Computed values

formula & space group & functional & remark & E_form [eV per atom] & experiment \\
\hline
Pb2TiTaO6 & P4/mmm & PBE+rVV10L & doubtful: it includes the strain energy of another functional's geometry & -2.27 & - \\
Ti3Pd5 & P4/mmm & PBEsol & - & -0.63 & - \\
Al3Ir & Pmm2 & MACE-MPA-0 (machine-learned potential) & - & -0.47 & - \\
ordered Ga0.5Al0.5Sb0.75As0.25 & Fmm2 & PBEsol & - & -0.16 & - \\
Cd2CoGeO5 & P21 & PBE+U & - & -1.62 & - \\
Na2Rb2OBr2 & I4/mmm & PBE+D3(BJ) & - & -1.48 & - \\
Al3AuLa & I4mm & RPBE & doubtful: it includes the strain energy of another functional's geometry & -0.66 & - \\
tetragonal tin monoxide & - & rev-vdW-DF2 & - & -1.45 & formation enthalpy = -285.8 kJ/mol, or -1.481 eV/atom (298 K, Barin thermochemical tables) \\